With r2SCAN, we obtain for Nb4CuGe (space group I422) a volume per atom of 16.5 Å^3/atom.
With PBEsol, we obtain for YMg2Cd (space group F-43m) a volume per atom of 22.8 Å^3/atom.
With r2SCAN, we obtain for LaLu5Ru2Rh2 (space group P4mm) a volume per atom of 21.9 Å^3/atom.
Calculations on NbNiTl (space group F-43m) with r2SCAN yield a volume per atom of 18.0 Å^3/atom.
Calculations on IrPd6Pt9P2 (space group C2/m) with r2SCAN yield a volume per atom of 14.9 Å^3/atom.
Calculations on CaMgSn2P4 (space group I-4) with r2SCAN yield a volume per atom of 26.9 Å^3/atom.
With r2SCAN, we obtain for LiLaAs2 (space group P4/nmm) a volume per atom of 22.0 Å^3/atom.
With r2SCAN, we obtain for KNaRe2N4 (space group P-3m1) a volume per atom of 11.2 Å^3/atom.
With PBE, we obtain for Li2ReAl2 (space group R-3m) a volume per atom of 14.6 Å^3/atom.
Calculations on Pb2BrCl3 (space group Pmn2_1) with r2SCAN+rVV10 yield a volume per atom of 26.5 Å^3/atom.
Calculations on NiGeSe (space group Pmn2_1) with r2SCAN+rVV10 yield a volume per atom of 16.5 Å^3/atom.
With r2SCAN+rVV10, we obtain for PbO (space group Pmn2_1) a volume per atom of 18.8 Å^3/atom. In the lab, PbO (P4/nmm) shows a volume of 19.63 Å³/atom (78 K, diffraction).
Calculations on Na2ThTi3O9 (space group P-3c1) with r2SCAN yield a volume per atom of 11.3 Å^3/atom.
Calculations on orthorhombic Ca2Si (space group Pnma) with HSE06 yield a volume per atom of 27.7 Å^3/atom.
With r2SCAN, we obtain for La3Bi2SbTe2 (space group I4/mmm) a volume per atom of 34.1 Å^3/atom.
Calculations on LuYC2Br2 (space group Cm) with r2SCAN+rVV10 yield a volume per atom of 20.7 Å^3/atom.
Calculations on BaPdAs2 (space group Cmcm) with r2SCAN+rVV10 yield a volume per atom of 23.3 Å^3/atom.
With r2SCAN, we obtain for CuBe2AlB2 (space group P-4m2) a volume per atom of 9.8 Å^3/atom.
With r2SCAN, we obtain for KPtAuO4 (space group Pnma) a volume per atom of 16.0 Å^3/atom.
Calculations on Li4SrBi2Te (space group P4/mmm) with r2SCAN+rVV10 yield a volume per atom of 25.5 Å^3/atom.
Calculations on tetragonal Na3SbS4 (space group P-421c) with r2SCAN yield a volume per atom of 23.3 Å^3/atom. As measured, it has a volume of 23.39 Å³/atom (diffraction).
With r2SCAN, we obtain for LiMoBeB2 (space group I-4m2) a volume per atom of 8.7 Å^3/atom.
Calculations on LuCdIn (space group P-62m) with r2SCAN yield a volume per atom of 23.8 Å^3/atom.
With r2SCAN+rVV10, we obtain for CsU2Se6 (space group Immm) a volume per atom of 29.2 Å^3/atom.
With r2SCAN, we obtain for AuTl2As (space group Cmcm) a volume per atom of 27.8 Å^3/atom.
Calculations on YZn2Al (space group Fm-3m) with r2SCAN yield a volume per atom of 18.1 Å^3/atom.
Calculations on NaHf3HF12 (space group C2/c) with r2SCAN yield a volume per atom of 10.8 Å^3/atom.
With HSE06, we obtain for Ca3SbN (space group Pm-3m) a volume per atom of 22.8 Å^3/atom. Experiment gives Ca3SbN (Pm-3m) a volume of 22.87 Å³/atom (diffraction).
Calculations on HgScF3 (space group Pm-3m) with rev-vdW-DF2 yield a volume per atom of 15.0 Å^3/atom.
With r2SCAN+rVV10, we obtain for Na2HfSe3 (space group R-3) a volume per atom of 23.4 Å^3/atom.
Calculations on NaPd2 (space group Fd-3m) with r2SCAN yield a volume per atom of 17.7 Å^3/atom.
Calculations on SnAs2S (space group Pmn21) with r2SCAN+rVV10 yield a volume per atom of 24.0 Å^3/atom.